Calculated properties

When Mo (Im-3m) is measured, the product of resistivity and mean free path is 6.2 10⁻¹⁶ Ω m² (film, 295 K, by Fuchs' model, Fuchs-Sondheimer fit of resistivity against thickness). When unstrained Mo (Im-3m) is measured, the plasma energy is 7.46 eV (by Drude fit to optical constants) and the plasma energy is 5.78 eV (from infrared Drude fit, optical). Calculations on Mo (+1.6% biaxial strain in (111), no Poisson relaxation) with DFT-PBEsol yield an electronic density of states near the Fermi level (within about 0.2 eV) of 0.629 states/eV per atom, an average electron speed at the Fermi level of 7.772 10⁵ m/s, a free-carrier plasma energy averaged over all directions of 8.490 eV, an in-plane Drude plasma frequency of 8.492 eV, an intraband plasma frequency ω_p (E ∥ c) of 8.484 eV and a ⟨ρλ⟩ (orientational average) of 6.137 10⁻¹⁶ Ω m².
Calculations on B19 TiPt with LAK yield an electronic density of states near the Fermi level (within about 0.2 eV) of 0.853 states/eV per atom and an average electron speed at the Fermi level of 3.555 10⁵ m/s.